First-principles data

With r2SCAN, we obtain for a P substitutional on Sb (P_Sb) in Ga4GeSb2Te [I-42m] (1 of 10 replaced) a substitution energy E_sub of -0.35 eV. With r2SCAN, we obtain for Fr2As3 [Fmmm] a mean atomic volume of 42.4 Å^3/atom. With HSE06, we obtain for Cd5ZnS2Te4 [P3m1] a computed largest energy gap near the Fermi level of 1.030 eV and a computed highest occupied to lowest unoccupied eigenvalue gap of 1.030 eV. With r2SCAN+SOC, we obtain for the (001) surface of AgNO3 [P21212] (20.4 Å film) an ionization potential (IP) of 6.65 eV. Calculations on the (100) surface plane of SrMg4Ga2 [Cmmm] (film 4.5 angstroms in thickness) with PBEsol yield a γ_surf of 0.85 J m⁻². With TM, we obtain for NiAl2 [Immm] a computed band-gap energy of 0.00 eV. Calculations on C substituting for N in HfMoN [P4/nmm] (1 in 8) with PBEsol yield a density of states within about 0.4 eV of the Fermi energy of 0.439 states/eV per atom. With r2SCAN, we obtain for the (010) surface plane of Nb11Mo [Cmmm] (film 13.8 angstroms in thickness) a γ_surf of 2.25 J m⁻². With HSE06, we obtain for ZrNi2Si2 [P4/nmm] a density of states within about 0.4 eV of the Fermi energy of 0.308 states/eV per atom. Calculations on Hf2FePtSb2 [I-42d] with HSE06 (remark: doubtful) yield a m_e* of 1.29 m_0. Calculations on Mg substituting for Ti (next to 8 Mn) in Ti4Mn3Fe [P4/mmm] (1 in 16) with r2SCAN (remark: doubtful) yield a density of states within about 0.4 eV of the Fermi energy of 0.942 states/eV per atom, a degree of spin polarisation around E_F of -43.19 %, a M_tot per cell of 19.25 Bohr magnetons and a max. atomic spin moment m_s of 3.125 Bohr magnetons. With r2SCAN+SOC, we obtain for the (001) surface of Nb5C2 [C2/c] (13.6 Å film) a vacuum work function of 3.41 eV. With r2SCAN-L, we obtain for a neutral Cu vacancy in MgZr4Cu [P4/mmm] (24-atom cell) a density of states within about 0.4 eV of the Fermi energy of 0.847 states/eV per atom. With mBJ, we obtain for a Cd substitutional on Ta (Cd_Ta) in M-yttrium tantalate (1 of 4 replaced) a M_tot per cell of 3 Bohr magnetons and a max. atomic spin moment m_s of 0.776 Bohr magnetons. With LDA, we obtain for K2Ag2TiS4 [P1] an E_form of -0.97 eV/atom. With HISS, we obtain for the (010) surface plane of ordered SnS0.5Te0.5 [Pmc2_1] (film 9.2 angstroms in thickness) an ionization potential (IP) of 5.40 eV. With r2SCAN, we obtain for the (100) surface of FrLiZnPo2 [I-4m2] (9.1 Å film) a computed band-gap energy of 1.22 eV. Calculations on a neutral W-on-Nb antisite (W_Nb) in NbW7 [R-3m] (32 atoms per supercell) with r2SCAN yield a mean outward relaxation of the nearest neighbours around the defect of -0.015 Å and a maximum atomic displacement in the host lattice of 0.016 Å. Calculations on the (001) surface plane of Au2Cu [I4/mmm] (film 21.9 angstroms in thickness) with r2SCAN yield a density of states within about 0.2 eV of the Fermi energy of 0.245 states/eV per atom. Calculations on neutral Li at an interstitial site (Li_i) in Si6Ge5Sn [Pm] (supercell size: 24 atoms, reference: pure elements) with optB88-vdW (remark: doubtful: it includes the strain energy of another functional's geometry) yield an E_f of 0.43 eV. With PET-OMAD-S (machine-learned potential), we obtain for the (110) surface plane of Ti2WAl [Fm-3m] (film 8.9 angstroms in thickness) a γ_surf of 2.18 J m⁻². Calculations on a (110) thin film of TiTa2Ru4Al (around 9 angstroms thick, outermost aluminum swapped out for iridium) with PBEsol yield a vacuum work function of 4.78 eV. As measured, NiWO4 (P2/c) has a band gap of 2.97 eV (wolframite) and an ordered moment of 2.25 μB (single crystal, for Ni, single-crystal neutron diffraction). With sX-LDA, we obtain for wolframite-type nickel tungstate (remark: not the ground state) a computed largest energy gap near the Fermi level of 4.123 eV, a computed highest occupied to lowest unoccupied eigenvalue gap of 4.123 eV and a max. atomic spin moment m_s of 1.820 Bohr magnetons. Calculations on Zr2Pt2GaAl [P-6m2] with LDA yield a density of states within about 0.4 eV of the Fermi energy of 0.675 states/eV per atom. Calculations on Nb3Mn8Ir [P3m1] with PBEsol yield a density of states within about 0.4 eV of the Fermi energy of 1.239 states/eV per atom. With MACE-MPA-0 (machine-learned potential), we obtain for GdLuO3 [Pnma] a mean atomic volume of 13.8 Å^3/atom. Calculations on a Se substitutional on Br (Se_Br) in Ac2PH2Br [P-3m1] (1 of 4 replaced) with HSE06 yield a substitution energy E_sub of 1.56 eV. Calculations on a neutral In monovacancy (V_In) (5-fold site) in a sheet of BiIn3Te6 (40 atoms per supercell) with HSE06 yield a computed highest occupied to lowest unoccupied eigenvalue gap of 0.000 eV. With PET-OMat-S (machine-learned potential), we obtain for HfZr5AlAs2 [Amm2] an E_form of -0.67 eV/atom. With r2SCAN, we obtain for a neutral Ca-on-Bi antisite (site 1 of 2) in Ca3BiO6 [R-3] (40-atom cell, from the pure elements) (remark: doubtful: two programs disagree under PBEsol) an E_f of 2.69 eV. With r2SCAN, we obtain for the (100) surface of SrRuPF [P4/nmm] (10.0 Å film) a γ_surf of 1.31 J m⁻². Calculations on a P substitutional on N (P_N) (3-fold site) in h-ditungsten trinitride (1 of 24 replaced) with r2SCAN+rVV10 yield a substitution energy E_sub of -0.09 eV.